With DFT (PBEsol), we obtain for rocksalt zirconium nitride (remark: without LO-TO splitting) a highest zone-center phonon of 502 cm-1.
With PET-OMat-S+D3(BJ) (machine-learned potential), we obtain for rhombohedral InBPAs [R3m] (remark: without LO-TO splitting) a highest zone-center phonon of 708 cm-1.
Calculations on tetragonal GeBi2S2Te2 [I-4m2] with PET-OMat-S (machine-learned potential) (remark: without LO-TO splitting) yield a highest zone-center phonon of 224 cm-1.
With DFT (PBEsol), we obtain for tetragonal K2Ag2SeTe [P4mm] (uniaxial strain ε = +0.8% along [001]) (remark: without LO-TO splitting) a highest zone-center phonon of 142 cm-1.
With r2SCAN meta-GGA, we obtain for trigonal Al2PSb [P3m1] (uniaxial strain ε = -1% along [11-20]) (remark: without LO-TO splitting) a highest zone-center phonon of 417 cm-1.
Calculations on CdNiCl4 [C2/m] (+2.4% uniaxial strain along [010]) with rVV10 (remark: without LO-TO splitting) yield a highest zone-center phonon of 240 cm-1.
Calculations on tetragonal TaWC2 [P4/mmm] (+1.2% (001) biaxial strain) with SevenNet-l3i5 (machine-learned potential) (remark: without LO-TO splitting) yield a highest zone-center phonon of 417 cm-1.
Calculations on MgZn5Te6 [Pmm2] with PET-OMAD-S (machine-learned potential) (remark: without LO-TO splitting) yield a highest zone-center phonon of 268 cm-1.
Experiment gives AlAs (zinc blende, F-43m) at ambient pressure a highest zone-centre phonon of 363 cm⁻¹ (Raman). With DFT (PBE), we obtain for zinc-blende AlAs [F-43m] (at 2 GPa) (remark: without LO-TO splitting) a highest zone-center phonon of 357 cm-1.
With r2SCAN meta-GGA, we obtain for In2GaAlO6 [P-6m2] (remark: without LO-TO splitting) a highest zone-center phonon of 739 cm-1.
With MACE-MPA-0 (machine-learned potential), we obtain for trigonal NbZrGeO6 [P3m1] (remark: without LO-TO splitting) a highest zone-center phonon of 678 cm-1.
With DFT (PBEsol), we obtain for Si2N2O [Cmc21] (-1.2% biaxial strain in the (010) plane) (remark: without LO-TO splitting) a highest zone-center phonon of 1076 cm-1.
Calculations on trigonal Cd3BeSe3Te [P3m1] with DFT (PBEsol) (remark: without LO-TO splitting) yield a highest zone-center phonon of 498 cm-1.
With PET-OMAD-S (machine-learned potential), we obtain for D022 titanium trialuminide (P = 4.5 GPa) (remark: without LO-TO splitting) a highest zone-center phonon of 358 cm-1.
Calculations on tetragonal CdPbS2 [P4/mmm] with PET-MAD-S 1.6 (machine-learned potential) (remark: without LO-TO splitting) yield a highest zone-center phonon of 166 cm-1.
With DFT (PBE), we obtain for rocksalt hafnium nitride (remark: without LO-TO splitting) a highest zone-center phonon of 487 cm-1.